Calculated properties

Within DFT-PBEsol, GaAl2N3 (No. 186) is found to have a formation energy of -1.17 eV/atom.
Mn6InSnC2 (P4/mmm) was studied in LDA (VWN), where its magnetic moment per atom equals 0.72 Bohr magnetons per atom.
Within DFT-PBEsol, SrCdF4 (No. 166) is found to have a calculated VBM–CBM gap of 4.06 eV.
Within r2SCAN0, ceria (CeO2) (No. 225) (+1% isotropic strain within the (111) plane) is found to have a calculated minimum direct energy gap of 4.725 eV. When unstrained CeO2 (cubic fluorite, Fm-3m) is measured, the smallest direct gap is 3.27 eV (powder, UV-vis absorption).
Within MACE-MPA-0+D3(BJ) (machine-learned potential), Hf3Zr2S10 (P-3m1) is found to have a V/N of 21.8 Å³ per atom.
Within SevenNet-l3i5 (machine-learned potential), PdIrGe (No. 129) is found to have a Voigt–Reuss–Hill shear modulus of 17.99 GPa, a Young's modulus E in the Hill approximation of 51.77 GPa, a c11 of 170.6 GPa, a c12 of 100.0 GPa, a c13 of 124.7 GPa and a c33 of 296.5 GPa.
Zn2Si2C3 (No. 160) was studied in DFT-PBE, where its formation energy equals 0.48 eV/atom.
Within MACE-MPA-0 (machine-learned potential), FeCoNi (Imm2) is found to have a formation energy of 0.01 eV/atom.
Within PBE0@PBE, a two-dimensional crystal of LuInAsCl (remark: doubtful) is found to have an E_vac − E_VBM of 5.59 eV.
Within DFT-PBEsol, ZrTa6C7 (No. 166) (+2% uniaxial deformation along [0001]) is found to have an average lateral strain of -0.505 %.
Within DFT-r2SCAN, Bi2TiAlO6 (No. 225) (at a pressure of 9 GPa) is found to have a V/N of 11.0 Å³ per atom.
YbMg2SbBi (No. 156) (-2.25% uniaxial deformation along [0001]) was studied in DFT-HSE06 (remark: 4f levels left out), where its calculated minimum direct energy gap equals 1.343 eV.